{"compound": "HfTi4Mn", "space_group": "C2/m", "method": "r2SCAN", "electronic density of states near the Fermi level (within about 0.2 eV) [states/eV per atom]": 0.739}
{"compound": "Sr₃TiAl₂O₉", "space_group": "P3̄m1, trigonal", "system": "+1% (0001) biaxial strain, out-of-plane dimension fixed", "method": "r2SCAN", "lowest optical-branch frequency at the BZ center (negative for an imaginary mode) [cm-1]": 127.4}
{"compound": "Sc₂HfGaC", "space_group": "P4/mmm, tetragonal", "method": "PBEsol", "electronic density of states near the Fermi level (within about 0.2 eV) [states/eV per atom]": 0.379, "Voigt–Reuss–Hill shear modulus [GPa]": 98.05, "Young's modulus (Voigt–Reuss–Hill average) [GPa]": 233.0, "elastic constant C11 [GPa]": 272.0, "elastic constant C12 [GPa]": 36.74, "elastic constant C13 [GPa]": 44.69}
{"compound": "fcc calcium", "method": "PBEsol", "electronic density of states near the Fermi level (within about 0.2 eV) [states/eV per atom]": 1.245, "average Fermi velocity [10⁵ m/s]": 3.532, "polarization-averaged intraband plasma energy [eV]": 4.115, "product of resistivity and electron mean free path, averaged over directions [10⁻¹⁶ Ω m²]": 11.72}
{"compound": "K4CdAs2", "space_group": "R-3m", "system": "at 2 GPa", "method": "PET-MAD-S 1.6 (machine-learned potential)", "mean atomic volume [Å³ per atom]": 34.7, "experimental value": "K4CdAs2 (R-3m) at ambient pressure: volume 38.42 Å³/atom (diffraction)"}
{"compound": "PbMg₄S₃Se₂", "space_group": "C2/m, monoclinic", "method": "PET-OMat-S (machine-learned potential)", "lowest optical-branch frequency at the BZ center (negative for an imaginary mode) [cm-1]": 52.95}
{"compound": "CsKSb₂SSe₃", "space_group": "P1, triclinic", "system": "-1.5% (001) biaxial strain", "method": "SevenNet-0 (machine-learned potential)", "mean atomic volume [Å³ per atom]": 38.4}
{"compound": "CdRuNiPb", "space_group": "F-43m", "method": "LDA", "mean atomic volume [Å³ per atom]": 15.7}
{"compound": "copper(I) dicyanamide", "space_group": "Cmcm, orthorhombic", "system": "-2% (001) biaxial strain", "method": "HSE06+D3", "remark": "without LO-TO splitting", "top zone-centre optical mode [cm-1]": 2498, "experimental value": "unstrained CuC2N3 (Cmcm): highest zone-centre phonon 2294 cm⁻¹ (powder, Raman and infrared spectroscopy)"}
{"compound": "lead selenide", "space_group": "P6₃/mmc, hexagonal", "method": "r2SCAN", "remark": "doubtful: the gap is so narrow that the bands may be crossed or inverted", "calculated bandgap energy [eV]": 0.12, "experimental value": "PbSe (Fm-3m): band gap 0.28 eV (direct)"}
{"compound": "CsRb2BiF6", "space_group": "R3", "method": "r2SCAN", "lowest optical-branch frequency at the BZ center (negative for an imaginary mode) [cm-1]": 62.26, "average high-frequency dielectric constant": 2.177, "zero-frequency electronic refractive index (directional average)": 1.476, "extraordinary minus ordinary refractive index": -0.016}
{"compound": "L12 Ni3Co", "space_group": "Pm-3m", "method": "r2SCAN", "remark": "doubtful", "electronic density of states near the Fermi level (within about 0.2 eV) [states/eV per atom]": 1.074, "average Fermi velocity [10⁵ m/s]": 2.827}
{"compound": "normal spinel magnesium aluminate", "system": "+2.4% uniaxial deformation along [111]", "method": "r2SCAN", "remark": "without LO-TO splitting", "top zone-centre optical mode [cm-1]": 757, "experimental value": "unstrained MgAl2O4 (cubic spinel, Fd-3m): highest zone-centre phonon 768 cm⁻¹ (single crystal, confocal Raman)"}
{"compound": "Ca₃SiO", "space_group": "Imma, orthorhombic", "method": "BEEF-vdW", "formation energy per atom [eV atom⁻¹]": -1.50}
{"compound": "RhGaS", "space_group": "Pmn21", "system": "+1% uniaxial strain along [010]", "method": "rMS-RPBEl", "E(ε) − E(0) [meV atom⁻¹]": 0.784, "uniaxial tensile stress (negative in compression) [GPa]": 1.531}
{"compound": "epsilon-bismuth(III) oxide", "space_group": "Pccn, orthorhombic", "method": "PBEsol", "mean atomic volume [Å³ per atom]": 17.6, "experimental value": "volume 17.62 Å³/atom (293 K, diffraction)"}
{"compound": "manganese disulfide", "space_group": "R3̄m, rhombohedral", "method": "LDA (VWN)", "electronic density of states near the Fermi level (within about 0.2 eV) [states/eV per atom]": 0.462, "average Fermi velocity [10⁵ m/s]": 1.969, "degree of spin polarisation around E_F [%]": -11.86, "maximum local spin moment [Bohr magnetons]": 2.763, "experimental value": "MnS2 (pyrite, Pa-3): ordered moment 5 μB (for Mn)"}
{"compound": "Sr₄SbPBr₂", "space_group": "I4̄m2, tetragonal", "system": "under an applied pressure of 4 GPa", "method": "DD-PBE0", "calculated bandgap energy [eV]": 1.55}
{"compound": "PdNiSn", "space_group": "P4/nmm, tetragonal", "method": "r2SCAN-L", "electronic density of states near the Fermi level (within about 0.2 eV) [states/eV per atom]": 0.273}
{"compound": "ScIn2GaN4", "space_group": "C2/m", "method": "r2SCAN", "mean atomic volume [Å³ per atom]": 11.5}
{"compound": "V₂CPb", "space_group": "P6₃/mmc, hexagonal", "method": "r2SCAN", "formation energy per atom [eV atom⁻¹]": -0.28}
{"compound": "Ga₂Al₂N₃As", "space_group": "P3m1, trigonal", "system": "+3% (0001) biaxial strain", "method": "PET-MAD-S 1.6 (machine-learned potential)", "remark": "without LO-TO splitting", "top zone-centre optical mode [cm-1]": 720}
{"compound": "GePb₃C₃Sn", "space_group": "R3m, rhombohedral", "method": "PBEsol", "remark": "without LO-TO splitting", "top zone-centre optical mode [cm-1]": 582}
{"compound": "Ga2TeSe", "space_group": "R3m", "system": "-1.5% biaxial strain in the (0001) plane", "method": "HSE06+D3", "calculated minimum direct band gap [eV]": 1.757, "E(ε) − E(0) [meV atom⁻¹]": 4.426, "average in-plane stress (tensile positive) [GPa]": -1.811, "experimental value": "GaTe0.5Se0.5 (alloy, monoclinic, C2/m): band gap 1.8 eV (nanostructure, photoluminescence)"}